With optB88-vdW, we obtain for TiReS4 [P-3m1] (on the lattice of WReS4) a calculated band gap of 0.00 eV.
Calculations on CuPt-ordered Ga$_{0.5}$Al$_{0.5}$As (-0.75% uniaxial strain along [0001]) with PBEsol yield an average transverse strain of 0.158 %.
With r2SCAN, we obtain for Ta$_{2}$CN [P3m1, trigonal] an electronic density of states near the Fermi level (within about 0.2 eV) of 0.524 states/eV per atom and an average Fermi velocity of 3.656 10⁵ m/s.
With rev-vdW-DF2, we obtain for PbSi$_{5}$C$_{5}$Sn [P3m1, trigonal] (+0.8% biaxial strain in the (0001) plane) an electronic density of states near the Fermi level (within about 0.4 eV) of 0.135 states/eV per atom, an energy difference ΔE with respect to the unstrained lattice of 2.310 meV atom⁻¹ and a direction-averaged in-plane stress σ$_{ip}$ (positive for tension) of 3.393 GPa.
Experiment gives AuBr (I41/amd) a volume of 27.85 Å³/atom (diffraction). With PBE+D3(BJ), we obtain for I-AuBr [I4$_{1}$/amd, tetragonal] a cell volume per atom of 27.9 Å³/atom.
With PBE, we obtain for ordered Ta$_{0.5}$Nb$_{0.5}$Mo [P2/m, monoclinic] (+2.4% uniaxial strain along [100]) a calculated band gap of 0.00 eV.
Experimentally, SiC (R3m) has a volume of 10.36 Å³/atom (diffraction). With GFN1-xTB (tight binding), we obtain for SiC [Pm] a cell volume per atom of 11.5 Å³/atom.
Calculations on a two-dimensional crystal of ordered GaSe$_{0.5}$S$_{0.5}$ (-1% biaxial strain in its plane) with HSE06@PBE yield a calculated direct band gap of 3.599 eV.
Calculations on Ti$_{3}$O$_{5}$ [C2/m, monoclinic] (+1% biaxial strain in the (100) plane) with LDA yield an electronic density of states near the Fermi level (within about 0.4 eV) of 0.413 states/eV per atom.
Calculations on ZrCoAs [P$\bar{4}$2m, tetragonal] with r2SCAN yield a cell volume per atom of 17.0 Å³/atom.
With PBE, we obtain for Ca$_{2}$BiTaO$_{6}$ [P2$_{1}$/c, monoclinic] (at 8 GPa) a cell volume per atom of 13.5 Å³/atom.
With PET-OMat-S (machine-learned potential), we obtain for Li$_{2}$AgAl [Fm$\bar{3}$m, cubic] a bulk modulus B of 42 GPa.